r²SCAN+rVV10 gives W3O5(PO4)2 (space group P21/c, No. 14) an atomic volume of 14 Å³/atom. Measurements on W3O5(PO4)2 (Pnma) find a volume of 13.77 Å³/atom (diffraction).
r²SCAN+U predicts that Sr3Fe2Si3O12 (space group Ia-3d) has an atomic volume of 12 Å³/atom.
r²SCAN gives CaCo2 (space group Fd-3m, No. 227) an atomic volume of 16 Å³/atom.
r²SCAN predicts that Ca3NdTbTe3Se2 (space group R3m, No. 160) has an atomic volume of 29 Å³/atom.
r²SCAN+rVV10 predicts that Pb4AsP3 (space group P-3, No. 147) has an atomic volume of 29 Å³/atom.
HSE06+D3 predicts that (SF3)(BF4) (space group P63mc, No. 186) has an atomic volume of 16 Å³/atom. As measured, (SF3)(BF4) (Pnma) has a volume of 13.77 Å³/atom (diffraction).
r²SCAN gives SrCaN4 (space group P4/mmm, No. 123) an atomic volume of 14 Å³/atom.
r²SCAN predicts that Ba4Ge4O11 (space group Pmc21, No. 26) has an atomic volume of 18 Å³/atom.
rev-vdW-DF2 predicts that HfGeTe4 (space group Cm, No. 8) has an atomic volume of 32 Å³/atom. Measurements on HfGeTe4 (Cmc21) find a volume of 29.03 Å³/atom (290 K, diffraction).
r²SCAN predicts that Sc3ReOs2Ge2B (space group Amm2, No. 38) has an atomic volume of 15 Å³/atom.
HSE06+D3 predicts that Sb2O(SeO3)2 (space group Imm2, No. 44) has an atomic volume of 18 Å³/atom.
r²SCAN+rVV10 predicts that KBa2Ag3Te6 (space group Immm, No. 71) has an atomic volume of 31 Å³/atom.
r²SCAN+rVV10 gives CaSnTe2 (space group R-3m) an atomic volume of 32 Å³/atom.
r²SCAN predicts that CrOs3B8 (space group P63/mmc) has an atomic volume of 9 Å³/atom.
r²SCAN+U predicts that Cu3CdSi4O12 (space group Im-3, No. 204) has an atomic volume of 8 Å³/atom.
r²SCAN+U predicts that MgNiPd2O6 (space group Cmmm) has an atomic volume of 10 Å³/atom.
r²SCAN gives CaSb2O4 (space group C2/m, No. 12) an atomic volume of 17 Å³/atom.
r²SCAN+U predicts that FeMoO3 (space group C2/m, No. 12) has an atomic volume of 12 Å³/atom.
revTPSS predicts that GaAl4 (space group P-3m1, No. 164) has an atomic volume of 16 Å³/atom.
r²SCAN+rVV10 predicts that SrCuAsH (space group P4/nmm) has an atomic volume of 17 Å³/atom.
r²SCAN predicts that Hf3Co2Cu2Bi4 (space group P-4m2) has an atomic volume of 21 Å³/atom.
r²SCAN+rVV10 predicts that ZnHfTaN3 (space group R3m, No. 160) has an atomic volume of 11 Å³/atom.
r²SCAN gives La5Sb3 (space group P63/mcm, No. 193) an atomic volume of 33 Å³/atom.
r²SCAN+rVV10 gives BiInO2 (space group R-3m, No. 166) an atomic volume of 17 Å³/atom.
r²SCAN predicts that BeB2C2 (space group Pmmn, No. 59) has an atomic volume of 8 Å³/atom.
PBEsol gives BeGaAlTiO6 (space group Cm, No. 8) an atomic volume of 9 Å³/atom.
r²SCAN gives Na5C8S2 (space group Amm2, No. 38) (nonmagnetic calculation) an atomic volume of 16 Å³/atom.
HSE06+D3 predicts that MgGe4S2 (space group P2/m, No. 10) has an atomic volume of 22 Å³/atom.
r²SCAN predicts that Ti7Ge2N10 (space group P-3m1, No. 164) has an atomic volume of 10 Å³/atom.
r²SCAN gives Mg5Ag2Sb4 (space group P-42m, No. 111) an atomic volume of 26 Å³/atom.
r²SCAN gives ZrNbN (space group P4/nmm, No. 129) an atomic volume of 14 Å³/atom.
r²SCAN+rVV10 predicts that IrPSe (space group Pca21, No. 29) has an atomic volume of 16 Å³/atom.